Simulation summary

crystal; symmetry; system; method; result; experimental value
L10 TaIr; -; uniaxial [100] strain of +1.5%; LDA; lowest q = 0 optical phonon frequency ν_opt (minus sign if imaginary) 127.0 cm-1; -
KTlH2F4; I422; -; vdW-DF2; lowest q = 0 optical phonon frequency ν_opt (minus sign if imaginary) 73.19 cm-1; -
BeAg₂TiS₄; I4̄2m; -; GGA-PBEsol; lowest q = 0 optical phonon frequency ν_opt (minus sign if imaginary) 46.65 cm-1; -
Mg₂GaSn; I4/mmm; -; HSE; lowest q = 0 optical phonon frequency ν_opt (minus sign if imaginary) 89.61 cm-1; -
SrRuFeB₂; I4̄m2; -; r²SCAN; lowest q = 0 optical phonon frequency ν_opt (minus sign if imaginary) 94.47 cm-1; -
Sc₄InAl; P6̄m2; under +1.5% shear between [0001] and [11̄00]; GGA-PBEsol; lowest q = 0 optical phonon frequency ν_opt (minus sign if imaginary) 77.30 cm-1; -
Hg₂SnSiAs₄; I4̄; (001)-plane biaxial strain: +2%, cell clamped out of plane; r²SCAN; lowest q = 0 optical phonon frequency ν_opt (minus sign if imaginary) 25.74 cm-1; -
KSbS₂; C2/c; -; GGA-PBEsol; "lowest q = 0 optical phonon frequency ν_opt (minus sign if imaginary) 53.87 cm-1; average κ_L at 300 K 1.313 W m⁻¹ K⁻¹; orientation-averaged phonon thermal conductivity at 300 K for isotopically pure material 1.317 W m⁻¹ K⁻¹"; thermal conductivity = 1.58 W/(m K) (300 K)
Rb₂SrCd₂S₄; C2/m; (001)-plane biaxial strain: +2%, cell clamped out of plane; r²SCAN; "lowest q = 0 optical phonon frequency ν_opt (minus sign if imaginary) 41.18 cm-1; direction-averaged optical dielectric constant 3.997; isotropically averaged refractive index n(λ → ∞) 1.999"; -
Cd₂Zn₂STe₃; Pm; -; PET-OMat-S (machine-learned potential); lowest q = 0 optical phonon frequency ν_opt (minus sign if imaginary) 22.39 cm-1; -
chalcopyrite magnesium germanium diphosphide; -; -; HISS+SOC; lowest q = 0 optical phonon frequency ν_opt (minus sign if imaginary) 123.3 cm-1; -
V₂Nb₂CN₃; Amm2; -; MACE-MPA-0 (machine-learned potential); lowest q = 0 optical phonon frequency ν_opt (minus sign if imaginary) 145.1 cm-1; -
Mo₂Co₃Ag; P6̄m2; -; EAM (force field); lowest q = 0 optical phonon frequency ν_opt (minus sign if imaginary) 48.72 cm-1; -
Ba3AsBr3; Pm-3m; -; PET-OMat-S (machine-learned potential); lowest q = 0 optical phonon frequency ν_opt (minus sign if imaginary) 32.71 cm-1; -
Zn₄Ag₄Ge; I4/mmm; -; GGA-PBEsol; lowest q = 0 optical phonon frequency ν_opt (minus sign if imaginary) 57.64 cm-1; -
SrZn2F6; C2/m; +2.4% biaxial strain in the (001) plane; GGA-PBEsol; "lowest q = 0 optical phonon frequency ν_opt (minus sign if imaginary) 76.84 cm-1; direction-averaged optical dielectric constant 2.270; isotropically averaged refractive index n(λ → ∞) 1.507"; -